* hexagonal Pd₂RuNiGe₂ (space group P6̄m2, No. 187): DFT-LDA density of states within about 0.2 eV of the Fermi level 0.562 states/eV per atom
* orthorhombic Ba₂CdGeO₅ (space group Pmm2, No. 25): r2SCAN meta-GGA density of states within about 0.2 eV of the Fermi level 0.148 states/eV per atom
* rhombohedral AuInSeTe (space group R3m, No. 160): r2SCAN meta-GGA density of states within about 0.2 eV of the Fermi level 0.201 states/eV per atom, mean Fermi velocity 4.409 10⁵ m/s
* tetragonal Mn₂CoNi (space group P4/mmm, No. 123): r2SCAN meta-GGA density of states within about 0.2 eV of the Fermi level 0.412 states/eV per atom, spin polarisation near the Fermi level 61.22 %, largest spin moment on one atom 3.482 μB
* hexagonal SnReS₄ (space group P6̄m2, No. 187): PBE+D3(BJ) density of states within about 0.2 eV of the Fermi level 0.378 states/eV per atom
* Bi-II: DFT (PBE) (remark: doubtful) density of states within about 0.2 eV of the Fermi level 0.592 states/eV per atom, mean Fermi velocity 12.47 10⁵ m/s
* orthorhombic TiNbSi₄ (space group F222, No. 22), under uniaxial strain of -1.6% in the [100] direction: r2SCAN meta-GGA density of states within about 0.2 eV of the Fermi level 0.251 states/eV per atom
* tetragonal MoAl₃ (space group I4/mmm, No. 139): WC density of states within about 0.2 eV of the Fermi level 0.788 states/eV per atom, mean Fermi velocity 3.006 10⁵ m/s
* WTiS3Te (space group P3m1): rev-vdW-DF2 density of states within about 0.2 eV of the Fermi level 0.604 states/eV per atom
* HfSnSe4, sheet, on the lattice of HfSnS4: r2SCAN meta-GGA density of states within about 0.2 eV of the Fermi level 0.149 states/eV per atom
* hexagonal HfCrN₂ (space group P6̄m2, No. 187), constrained to the HfMoN₂ lattice: r2SCAN meta-GGA (remark: doubtful) density of states within about 0.2 eV of the Fermi level 0.408 states/eV per atom, mean Fermi velocity 1.485 10⁵ m/s
* monoclinic PtPd₃Si₄ (space group Pm, No. 6), biaxially strained by +3.6% in the (010) plane, cell otherwise fixed: r2SCAN meta-GGA density of states within about 0.2 eV of the Fermi level 0.275 states/eV per atom, energy relative to the unstrained cell 41.26 meV/atom, mean in-plane stress, positive in tension 11.07 GPa
* cubic SrNbO₃, -2.25% (110) biaxial strain: BLYP density of states within about 0.2 eV of the Fermi level 0.256 states/eV per atom, energy relative to the unstrained cell 13.12 meV/atom, mean in-plane stress, positive in tension -6.757 GPa
* orthorhombic ZrNbSi₂ (space group Pmmm, No. 47), at 5 GPa: r2SCAN meta-GGA density of states within about 0.2 eV of the Fermi level 0.505 states/eV per atom
* CaAgGe (space group P-62m): r2SCAN meta-GGA (remark: doubtful) density of states within about 0.2 eV of the Fermi level 0.541 states/eV per atom
* VSnS4 (space group P2/m), +3% biaxial strain in the (100) plane: PBE+D3(BJ) density of states within about 0.2 eV of the Fermi level 0.511 states/eV per atom, spin polarisation near the Fermi level 59.36 %, largest spin moment on one atom 0.865 μB, energy relative to the unstrained cell 15.50 meV/atom, mean in-plane stress, positive in tension 4.149 GPa
* trigonal Mn₂ZnTe₃ (space group P3̄m1, No. 164), under uniaxial strain of -1.5% in the [0001] direction: r2SCAN meta-GGA density of states within about 0.2 eV of the Fermi level 0.444 states/eV per atom, spin polarisation near the Fermi level 8.71 %, largest spin moment on one atom 4.184 μB
* alpha′-CoFe: DFT-LDA density of states within about 0.2 eV of the Fermi level 0.934 states/eV per atom, mean Fermi velocity 3.399 10⁵ m/s, spin polarisation near the Fermi level -68.36 %, largest spin moment on one atom 2.560 μB [observed: ordered moment = 2.9 μB (for Fe, ordered alloy, neutron diffraction and magnetometer)]
* Al₂TeI₂, 2D slab: revPBE density of states within about 0.2 eV of the Fermi level 0.323 states/eV per atom
* TaNbRu6 (space group P4/mmm): WC density of states within about 0.2 eV of the Fermi level 1.127 states/eV per atom
* cubic SrNaIn₂ (space group Fm3̄m, No. 225), under uniaxial strain of -2.4% in the [110] direction: WC density of states within about 0.2 eV of the Fermi level 0.516 states/eV per atom, mean Fermi velocity 7.727 10⁵ m/s
* tetragonal VAu₄ (space group I4/m, No. 87), biaxially strained by +2.4% in the (110) plane, cell otherwise fixed: DFT (PBEsol) density of states within about 0.2 eV of the Fermi level 1.050 states/eV per atom, spin polarisation near the Fermi level 66.98 %, largest spin moment on one atom 2.022 μB [observed: unstrained VAu4 (I4/m): ordered moment = 1 μB (for V, pulsed-field magnetization)]
* Mn3Ni3Cd2C2 (space group P4mm): DFT (PBE) density of states within about 0.2 eV of the Fermi level 0.806 states/eV per atom, spin polarisation near the Fermi level -20.32 %, largest spin moment on one atom 2.256 μB
* AlB2-type ScB₂ (space group P6/mmm, No. 191), under uniaxial strain of +1% in the [112̄0] direction: DFT-LDA density of states within about 0.2 eV of the Fermi level 0.309 states/eV per atom, mean Fermi velocity 5.956 10⁵ m/s